DFT results

Formula & Symmetry & System & measured & Method & Result \\
\hline
Ta7In & Cmmm & - & - & LDA & density of states N(E) averaged over approximately EF ± 0.2 eV 0.796 states/eV per atom \\
Al5Ga3P4As4 & P1 & -1.5% axial strain in the [100] direction & - & HSE06 & density of states N(E) averaged over approximately EF ± 0.4 eV 0.203 states/eV per atom; elastic strain energy 0.748 meV per atom; uniaxial normal stress (compression negative) -0.961 GPa \\
Cd3Be3Se2Te4 & Cm & - & - & MACE-MPA-0 (machine-learned potential) & lowest zone-centre optic mode frequency (negative when imaginary) 38.07 cm⁻¹ \\
Li2NiBr5 & Cm & -0.8% biaxial strain parallel to (010) & - & PET-OMat-S (machine-learned potential) & volume per atom 26.4 A^3/atom \\
Rb2GeSe2O8 & R-3m & - & - & SevenNet-l3i5 (machine-learned potential) & arithmetic mean of the Voigt and Reuss shear moduli 18.45 GPa; VRH-averaged elastic modulus E 47.99 GPa; elastic modulus C11 67.64 GPa; elastic modulus C12 29.78 GPa; elastic modulus C13 23.03 GPa; elastic modulus C33 73.98 GPa \\
WV3O8 & Cmmm & +2% biaxial strain in the (001) plane & - & LDA & density of states N(E) averaged over approximately EF ± 0.4 eV 0.531 states/eV per atom; DOS spin polarization near EF 57.27 %; highest spin magnetic moment among all atomic sites 1.445 Bohr magnetons \\
Pb2CaB2Se6 & C2/m & - & - & PET-OMat-S (machine-learned potential) & formation energy from the elements -0.51 eV per atom \\
C12H10Cl2ZnN2O4 & P-1 & - & - & rVV10 & effective mass of electrons 2.72 m0 \\
Ag3YGa2Se6 & I-4 & - & - & PET-MAD-S 1.6 (machine-learned potential) & lowest zone-centre optic mode frequency (negative when imaginary) 11.58 cm⁻¹ \\
scandium disilicide (ScSi2) & Cmcm & - & ScSi2 (P6/mmm): volume = 15.02 Å³/atom (diffraction) & r2SCAN & volume per atom 16.9 A^3/atom \\
Mg3S2Se & P6_3mc & - & - & r2SCAN & volume per atom 23.7 A^3/atom \\
Zr2GeC MAX phase & P6_3/mmc & - & - & HSE06 & calculated energy band gap 0.00 eV \\